DFT results

compound; space group; experiment; functional; result
Li₃Sm₂DyS₆; C2/m; -; r²SCAN; "electron mass (along b) 0.45 m_e; electron mass (along a) 0.45 m_e; electron mass (normal to the ab plane) 0.54 m_e"
NiPt₃B₂; Pm; -; r²SCAN; mean interband ε2 from 800 to 2500 nm 19
TaNb₂Tc₃; P4/mmm; -; r²SCAN; formation energy -0.5 eV/atom
RhGe; P21/c; -; r²SCAN; mean interband ε2 from 800 to 2500 nm 31
Rb₂CuCoCl₆; C2/m; -; HSE; calculated least direct gap 2.38 eV
delta-GeS2; I41/acd; -; r²SCAN+rVV10; "mean Bader basin volume (Ge) 12.8 Å³; mean Bader basin volume (S) 29.5 Å³"
MnAu₄Al₂; I4/mmm; -; r²SCAN; "quadrupole coupling size (Al) 2.53 MHz; highest NQR line (Al) 0.731 MHz"
Sr₅Ga₂; Ibam; -; r²SCAN; "interband ε2 (3 eV) 6.7; interband ε2 (5 eV) 2.4"
CdSeF₆; R3̄; -; r²SCAN; formation energy -1.9 eV/atom
La4Pd12Ag; Im-3m; -; r²SCAN; "colour CIELAB (L*) 75; colour CIELAB (a*) 1; colour CIELAB (b*) -3; colour CIELAB (C*) 3"
LiCuMn₂O₆; Cm; -; r²SCAN+U; "nearest neighbours (Cu–O) 1.84 Å; nearest neighbours (Mn–O) 1.84 Å; nearest neighbours (Li–O) 1.97 Å"
TaFeCo₂; P4/mmm; -; r²SCAN; formation energy 0.0 eV/atom
C18H30N4O8S2; P-1; -; r²SCAN+rVV10; volume 9 Å³/atom
ErOs2; P63/mmc; -; r²SCAN; "colour CIELAB (L*) 83; colour CIELAB (a*) 1; colour CIELAB (b*) 5; colour CIELAB (C*) 5"
Rb₃Sr₂PuO₆; C2/m; -; r²SCAN+U; volume 19 Å³/atom
CuAu3; I4/mmm; -; r²SCAN; "reflectance (450 nm) 47 %; reflectance (550 nm) 59 %; reflectance (633 nm) 71 %; reflectance (650 nm) 74 %"
Pd₂Pt₄In₂B; I4/mmm; -; r²SCAN; "width of hyperbolic range 0.00 eV; mean interband ε2 from 800 to 2500 nm 31"
C₂₂H₂₆Br₂CuN₂O₄; P1̄; -; r²SCAN+rVV10; "electron density of states mass 8.6 m_e; effective density of conduction states at 300 K 6.4e+20 per cm³; distance to the next conduction band of its spin 0.88 eV; distance to the conduction bottom of the other spin 0.89 eV; hole mass 12 m_e; hole density of states mass 7.2 m_e"
TaW4Ge2Si8; I4/mmm; -; r²SCAN; bulk modulus 217 GPa
Gd₁₀S₁₉; P4₂/n; -; r²SCAN; "energy above hull 0.0 meV/atom; cohesive energy 5.37 eV/atom; density 5.95 g/cm³"
Zr₄Rh₇Ge₆; Im3̄m; -; r²SCAN; "plasma frequency 2.10 eV; rms Fermi velocity 2.92 ×10⁵ m/s; resistivity times mean free path 35.1 ×10⁻¹⁶ Ω m²"
YRuSn3; I4mm; -; r²SCAN; calculated band gap 0.0 eV
In₃O₂F₅; Pnma; -; r²SCAN; formation energy -2.5 eV/atom
K₈Au₂OSe; Cmmm; -; r²SCAN; "absorption of a small sphere in water (400 to 700 nm) 17 μm²/μm³; absorption of a small sphere in water (700 to 1350 nm) 17 μm²/μm³"
NaH2AsO4·H2O; P21/m; NaH2AsO4(H2O) (phase not stated): density 2530 kg/m³ (298 K); r²SCAN+rVV10; "energy above hull 0.0 meV/atom; cohesive energy 3.88 eV/atom; density 2.74 g/cm³"
K₂HgSn; Cmcm; -; r²SCAN + spin-orbit coupling; r2SCAN gap with the coupling 0.13 eV
Ba₃P; Cmcm; -; r²SCAN+rVV10; "log moment slope with log volume -0.13; hydrostatic bulk modulus 15.6 GPa"
PdSnSb; P21/c; -; r²SCAN; "colour CIELAB (L*) 81; colour CIELAB (a*) 2; colour CIELAB (b*) -2; colour CIELAB (C*) 2"
C₁₇H₁₆N₄S; P1̄; -; r²SCAN+rVV10; "nearest neighbours (H–N) 1.02 Å; nearest neighbours (C–H) 1.08 Å; nearest neighbours (C–N) 1.18 Å; nearest neighbours (C–C) 1.37 Å; nearest neighbours (C–S) 1.63 Å"
CaRu₂GeC; Cmcm; -; r²SCAN; "elastic constant (C11) 177 GPa; elastic constant (C12) 120 GPa; elastic constant (C13) 126 GPa; elastic constant (C22) 297 GPa; elastic constant (C23) 105 GPa; elastic constant (C33) 250 GPa"
CaNiIn₄; Pmma; CaNiIn4 (Cmcm): volume 22.13 Å³/atom (diffraction); r²SCAN; volume 22 Å³/atom
La₃RhAg; Cmcm; -; r²SCAN; volume 29 Å³/atom